Calculated properties

Compound & Symmetry & Case & Functional & Result & experiment \\
\hline
niobium rhodium bismuth antimonide Nb4Rh4Bi3Sb & P-43m, cubic & - & PBEsol & mean atomic volume 20.2 Å3/atom & - \\
Cd2GeSiP4 & I-4, tetragonal & 3 GPa & HISS & calculated Eg (direct) 2.250 eV & - \\
Li3ClI2 & Imm2, orthorhombic & under biaxial strain of +1.5% in the (001) plane & HSE06+BSE & n(589 nm) with excitonic effects 1.983 & - \\
BaScTe3 & C2/m & - & PBEsol & mean atomic volume 35.2 Å3/atom & - \\
TiFe2Pb & Fm-3m & - & SCAN & ΔHf 0.17 eV per atom & - \\
B2 RhIn & - & under biaxial strain of +0.8% in the (110) plane & PET-OMat-S (machine-learned potential) & mean atomic volume 17.1 Å3/atom & unstrained RhIn (Pm-3m): volume = 16.32 Å³/atom (diffraction) \\
Hg2Zn3S3Se2 & R3m, rhombohedral & - & M08-SO & calculated band gap Eg 2.67 eV & - \\
lead tin telluride Pb6SnTe7 & R-3m, rhombohedral & - & HISS & calculated band gap Eg 1.10 eV & - \\